Simulation summary

LDA predicts that tetragonal AgNaIn2Se4 (silver sodium indium selenide) [I-42m, tetragonal] (remark: doubtful: the gap is so narrow that the bands may be inverted) has an average electron effective mass of 0.07 mₑ.
LDA predicts that triclinic Ag2Br2I2Zn [P1, triclinic] has a harmonic average of the effective mass of holes over crystal directions of 0.451 mₑ.
PET-OMat-S (machine-learned potential) gives monoclinic Al2CCo2Y2 [C2/m, monoclinic] a softest optical mode frequency at q = 0 (negative if unstable) of 116.2 cm-1.
r2SCAN+SOC predicts that Sc5NbRu8In2 [P2/m] has a D(E) averaged from about 0.4 eV below to about 0.4 eV above EF of 0.715 states/eV per atom.
HSE06 predicts that In3GaAl3Sb7 [R3m] has a calculated minimum direct band gap of 0.671 eV.
WC gives orthorhombic Ge2NbSi4W2 [Fmm2, orthorhombic] (remark: doubtful: it includes the strain energy of another functional's geometry) a ΔEf of -0.33 eV per atom.
rev-vdW-DF2 predicts that rhombohedral At3P [R-3, rhombohedral] (in the AsAt3 lattice) has a bulk modulus B of 7 GPa.
WC predicts that tetragonal Sb4Sc5Se [I4/m, tetragonal] (in the Sc5Sb4Te lattice) has a calculated VBM–CBM gap of 0.00 eV.
r2SCAN predicts that cubic xenon [Im-3m, cubic] (at 3 gigapascals) has a calculated minimum direct band gap of 7.137 eV. Experiment gives Xe (solid, Fm-3m) at ambient pressure a band gap of 9.3 eV (55 K).
HSE06 gives B3 beryllium telluride a volume of 22.3 Å³ per atom.
r2SCAN gives α-cristobalite germanium dioxide (ε_biax = +2.4% in the (100) plane, all other strains zero) a calculated minimum direct band gap of 4.081 eV. Experiment gives unstrained GeO2 (rutile, P42/mnm) a band gap of 4.68 eV.
r2SCAN predicts that tetragonal Hf3SnO8 (hafnium tin oxide) [P-4m2, tetragonal] (remark: doubtful) has a harmonic average of the effective mass of holes over crystal directions of 1.796 mₑ.
HSE06 gives cubic RbPbRhF6 (rubidium lead rhodium fluoride) [F-43m, cubic] (in the RbBaRhF6 lattice) a calculated VBM–CBM gap of 3.85 eV.
HSE06 predicts that cubic Ba2BiO6Ta has a calculated minimum direct band gap of 3.707 eV and a harmonic average of the effective mass of holes over crystal directions of 0.348 mₑ. When Ba2BiO6Ta (R-3) is measured, the band gap is 3.2 eV (film, 40 nm, optical absorption).
PBEsol predicts that rhombohedral InMg2O6Sb [R3, rhombohedral] has an average electron effective mass of 0.30 mₑ.
PBEsol predicts that rhombohedral ordered Ge0.5Sn0.5S0.5Te0.5 [R3m, rhombohedral] (remark: doubtful: the gap is so narrow that the bands may be inverted) has a harmonic average of the effective mass of holes over crystal directions of 0.194 mₑ.
r2SCAN gives tetragonal Mg-Pd-Ag compound MgPd4Ag4 [I4/mmm, tetragonal] (ε_biax = -3% in the (110) plane) a D(E) averaged from about 0.2 eV below to about 0.2 eV above EF of 0.332 states/eV per atom, an elastic strain energy of 13.11 meV per atom and a mean in-plane stress σ∥ (positive = tensile) of -4.809 GPa.
HSE06 predicts that cubic Ag3VTe4 (silver vanadium telluride) [P-43m, cubic] has a unit cell dimension a of 6.496 Å, a density ρ of 5.360 g/cc and an avg. NN distance rNN of 2.638 Å.
r2SCAN predicts that tetragonal FeAgO4 (iron silver oxide) [I-4, tetragonal] has a D(E) averaged from about 0.2 eV below to about 0.2 eV above EF of 0.348 states/eV per atom and a maximum site-projected spin moment of 1.101 μB.
AM05 predicts that monoclinic ordered Hf0.5Zr0.5N [C2/m, monoclinic] has a D(E) averaged from about 0.4 eV below to about 0.4 eV above EF of 0.313 states/eV per atom.
PBEsol predicts that tetragonal Ti-Pt-Bi compound Ti3Pt4Bi4 [I-42m, tetragonal] (ε_biax = +2% in the (100) plane) has an elastic strain energy of 6.703 meV per atom and a mean in-plane stress σ∥ (positive = tensile) of 2.433 GPa.
r2SCAN predicts that tetragonal Pt-Cd-Al compound Pt4Cd3Al [I4/mmm, tetragonal] has a ΔEf of -0.54 eV per atom.
r2SCAN+rVV10 predicts that monoclinic O4PtSi2 [P2_1/c, monoclinic] has a ΔEf of -1.72 eV per atom.
PBEsol predicts that orthorhombic BrCsGeI2 [Pmmm, orthorhombic] (remark: doubtful) has an average electron effective mass of 0.19 mₑ.
PBEsol+DMFT gives orthorhombic Pd-Co-Ni compound PdCoNi4 [Pmmm, orthorhombic] a largest lasting magnetic moment of any d shell in the paramagnetic regime of 1.354 μB, a max. instantaneous d moment of 1.794 μB and a quasiparticle mass renormalization of 2.759.
LDA predicts that tetragonal carbon diselenide [P4_2/mnm, tetragonal] (at 3 gigapascals) has a softest optical mode frequency at q = 0 (negative if unstable) of 37.12 cm-1.
PBEsol gives cubic Ca2ScBiO6 (calcium scandium bismuth oxide) [Fm-3m, cubic] (in the Sr2ScBiO6 lattice) a calculated minimum direct band gap of 2.079 eV.
PBEsol predicts that NaCl-type silver chloride has a volume of 20.2 Å³ per atom. When it is measured, the volume is 21.33 Å³/atom (diffraction).
HSEsol predicts that NbAuGa [P-6m2] has a D(E) averaged from about 0.4 eV below to about 0.4 eV above EF of 0.416 states/eV per atom.
BEEF-vdW gives monoclinic AuSbSe [C2/m, monoclinic] (at 2 gigapascals) a volume of 26.2 Å³ per atom.
vdW-DF-cx gives orthorhombic Co-Ni compound Co4Ni [Immm, orthorhombic] (ε_biax = +1% in the (100) plane) a net spin moment of 1.40 μ_B/atom.
PBEsol predicts that tetragonal MgAg2SnS4 (magnesium silver tin sulfide) [P-42m, tetragonal] has an average electron effective mass of 0.12 mₑ.